Simulation summary

Crystal  Symmetry  System  Functional  Remark  Result  observed
W7Mo  P-4m2  -  EAM (force field)  -  volume 16.6 Å3/atom  -
Cd2MgTeS2  Cc  -  DFT-r2SCAN  doubtful  hole conductivity effective mass (directional harmonic mean) 0.771 mₑ  -
SnPb4Se5 (010) surface  R-3m  8.6 Å thick  DFT-HSE06  -  computed band gap 1.31 eV  -
Ga2BaAs2 (010) surface  P21/c  10.1 Å thick  PET-OMat-S (machine-learned potential)  -  specific surface energy 0.68 J/m^2  -
corundum-type titanium sesquioxide (0001) surface  -  9.3 Å thick  DFT-PBEsol  -  ⟨dNN⟩ 1.927 Å; separation of the film's two opposite outermost atomic planes 7.909 Å; shortest interatomic distance d_min 1.819 Å  -
BiSbSe2Te  R3m  sheet, 2 layers  PBE+D3(BJ)  -  energy of cleavage 0.43 J/m^2  -
Al4ZnPd  I422  -  PET-OMAD-S (machine-learned potential)  -  volume 15.8 Å3/atom  -
Ge5SiN8  I-4  -  DFT-PBEsol  -  computed largest gap near EF 2.256 eV; computed energy separation between the highest filled and lowest empty states 2.256 eV  -
grattarolaite (Fe3PO7)  -  neutral Cu_i, 33-atom cell, chemical potentials of the pure elements  DFT-PBE  not the ground state; doubtful  E_form 0.79 eV  -
scandium (Sc)  Fm-3m  -  DFT-PBEsol  -  volume 23.5 Å3/atom  volume = 23.41 Å³/atom (diffraction)
Ge4S2SeTe  Pm  Ga_Ge (next to 2 S and 1 Se), x_Ga = 12.5%  r2SCAN+rVV10  -  unit-cell parameter a 4.410 Å; unit-cell edge length b 3.827 Å; c 10.98 Å; avg. dopant–NN distance (3 neighbors) 2.582 Å; relative change in volume per atom -2.210 %  -
TiP-type zirconium monoarsenide  P63/mmc  neutral Va_As (site 2 of 2), simulation box of 32 atoms  DFT (LDA)  -  density of states N(E) averaged over approximately EF ± 0.4 eV 0.426 states/eV per atom  -
Ga2Tl2SeTe2S  Pm  -  DFT-PBEsol  -  formation energy -0.43 eV per atom  -
A15 IrTi3  -  Ni_Ir, site fraction 1/8  DFT-PBE  -  unit-cell parameter a 5.008 Å; avg. dopant–NN distance (12 neighbors) 2.791 Å; relative change in volume per atom -0.471 %  -
AlIn4As5  I-4m2  Mg_In (site 1 of 2), x_Mg = 25%  LAK  -  computed largest gap near EF 1.218 eV; computed energy separation between the highest filled and lowest empty states 0.000 eV  -
GaScN2  R-3m  neutral Ga_Sc, simulation box of 28 atoms  DFT-PBEsol  -  computed largest gap near EF 1.726 eV; computed energy separation between the highest filled and lowest empty states 1.726 eV  -
Mo2Se3Te  P3m1  As_Se (site 1 of 3), biaxial ε∥ = -3% on (0001), doping level 1/12  PBE+D3(BJ)  -  unit-cell parameter a 3.231 Å; c 12.90 Å; avg. dopant–NN distance (3 neighbors) 2.528 Å; relative change in volume per atom -1.753 %  -
AlInCu2O4  P-3m1  -  MACE-MPA-0+D3(BJ) (machine-learned potential)  -  K0 137 GPa  -
Ge2Sb2Se2TeS2  Cm  -  DFT-r2SCAN  doubtful: it includes the strain energy of another functional's geometry  formation energy -0.14 eV per atom  -
Al4PAsSb2 (010) surface  Cm  10.4 Å thick  DFT (LDA)  -  ionisation energy 5.05 eV  -
HfZrSSe3  P3m1  neutral Hf interstitial, under +0.75% of biaxial strain in the (0001) plane, 24-atom cell, from the pure elements  PET-OMat-S+D3(BJ) (machine-learned potential)  -  E_form -1.77 eV  -
VNb2N3  Pmn21  neutral Va_Nb (site 1 of 2), simulation box of 24 atoms  DFT-r2SCAN  doubtful: the moment doesn't fit the electron count, so bands are partly filled on this k-mesh  computed energy separation between the highest filled and lowest empty states 0.000 eV  -
antimony tritelluride (Sb2Te3)  R-3m  isolated sheet, 3-layer  DFT (LDA)  -  ionisation energy 4.89 eV  -
Pt3PdTi4Si4  P-43m  -  rSCAN  -  electron band mass 0.54 mₑ  -
Zn2CaP2  P-1  neutral Va_Ca, +1.5% biaxial (10-10) strain, 30-atom supercell, elemental reference states  PET-OMAD-S (machine-learned potential)  -  E_form 4.42 eV  -
zinc metasilicate (ZnSiO3)  Imm2  N_O (site 3 of 4), site fraction 1/30  SevenNet-0 (machine-learned potential)  -  energy of substitution 4.42 eV  -
3R-niobium disulphide  -  isolated sheet, 4-layer  PBE+D3(BJ)  -  density of states N(E) averaged over approximately EF ± 0.2 eV 0.849 states/eV per atom  -
Cd2HF3  Pn-3m  -  DFT-r2SCAN  doubtful: the cell and its end members may not have kept one structure  CdF2–CdH2 mixing energy (Fm-3m endmembers as reference) -4.856 meV atom⁻¹  -
indium monosulfide (InS)  -  isolated sheet  DFT-PBEsol  -  EA 4.52 eV  -
NaLaTi2O6  Cmmm  -  DFT-PBE  -  formation energy -3.02 eV per atom  -
SnTiSrBaO6  Pmm2  neutral H_i, simulation box of 30 atoms  DFT (LDA)  -  greatest distance moved by any host atom 0.234 Å  -
NiFe  R-3m  (11-20) surface, 4.9 Å film  DFT-PBEsol  -  ⟨dNN⟩ 2.394 Å; separation of the film's two opposite outermost atomic planes 3.640 Å; shortest interatomic distance d_min 2.368 Å  -